Calculated properties

1. monoclinic NiP2: PBEsol calculated lowest direct bandgap 0.23 eV; vs expt.: optical gap = 0.73 eV (298 K)
2. ThGeO4 (I41/amd): HSE06 calculated lowest direct bandgap 5.94 eV
3. LuHgSI (Pmmn): HSE06 calculated lowest direct bandgap 1.89 eV
4. AlInSiO4 (Pna2_1, #33): r2SCANh calculated lowest direct bandgap 3.50 eV, density 3.68 g/cm3
5. BaKSb (P-62m, #189): HSE06 calculated lowest direct bandgap 0.95 eV, density 3.81 g/cm3
6. KGa2AlF6 (Fm-3m): HSE06 calculated lowest direct bandgap 5.43 eV
7. Ga4In2O9 (C2/c, #15): r2SCAN calculated lowest direct bandgap 2.62 eV
8. LaCN2F (Cmcm, #63): HSE06 calculated lowest direct bandgap 3.98 eV, density 4.96 g/cm3, ΔE vs. competing phases -5 meV/atom
9. CdK2Ge2F12 (P-4, #81): HSE06 calculated lowest direct bandgap 7.65 eV
10. Pb2GeSe3 (P-3m1, #164): HSE06 calculated lowest direct bandgap 0.50 eV
11. Zn(CN)(NH2) (Pmc2_1, #26): HSE06 calculated lowest direct bandgap 4.70 eV
12. KScSeS (R-3m): HSE06 calculated lowest direct bandgap 3.28 eV
13. SnAc2Tl2Te5 (Cm, #8): HSE06 calculated lowest direct bandgap 1.85 eV
14. ZnCs2GeCl6 (R3m, #160): r2SCAN+rVV10 calculated lowest direct bandgap 2.95 eV
15. ordered BSe0.25S0.75 (R-3m, #166): HSE06 calculated lowest direct bandgap 2.99 eV
16. Ac2O2Te (I4/mmm, #139): HSE06 calculated lowest direct bandgap 3.07 eV
17. InNbOF4 (P21/c): HSE06 calculated lowest direct bandgap 3.07 eV
18. BiSeCl (Pnma, #62): HSE06 calculated lowest direct bandgap 2.18 eV
19. BiLiTe2 (Cm, #8): HSE06 calculated lowest direct bandgap 0.97 eV
20. PaKO3 (Pm-3m, #221): HSE06 calculated lowest direct bandgap 5.38 eV
21. Ti2LaNaO6 (R32, #155): HSE06 calculated lowest direct bandgap 3.72 eV
22. BaBC4N4 (C2/m, #12): HSE06 calculated lowest direct bandgap 4.79 eV
23. SrSb2O2S2 (P-1): HSE06 calculated lowest direct bandgap 1.85 eV
24. WTe2 (P-6m2, #187): HSE06 calculated lowest direct bandgap 1.52 eV
25. SbAsI4Br2 (P1): r2SCAN+rVV10 calculated lowest direct bandgap 2.35 eV
26. NaB2PO6 (P2_1, #4): r2SCAN calculated lowest direct bandgap 6.87 eV
27. Sn2CdCaO6 (R3, #146): HSE06 calculated lowest direct bandgap 3.28 eV, density 6.47 g/cm3, ΔE vs. competing phases 35 meV/atom
28. Zr2HfN4 (R-3m, #166): HSE06 calculated lowest direct bandgap 2.39 eV, calculated band gap including spin-orbit coupling 2.02 eV
29. gamma-LiIO3: HSE06 calculated lowest direct bandgap 5.32 eV, calculated band gap including spin-orbit coupling 5.24 eV; vs expt.: LiIO3 (P63): band gap = 4.37 eV (298 K)
30. La4N2S3 (Pnnm): r2SCAN+rVV10 calculated lowest direct bandgap 1.90 eV
31. LaOI (P4/nmm, #129): r2SCAN+D4 calculated lowest direct bandgap 3.78 eV; vs expt.: band gap = 4.82 eV (powder, diffuse reflectance)
32. K2SeO3 (P-3, #147): HSE06 calculated lowest direct bandgap 5.97 eV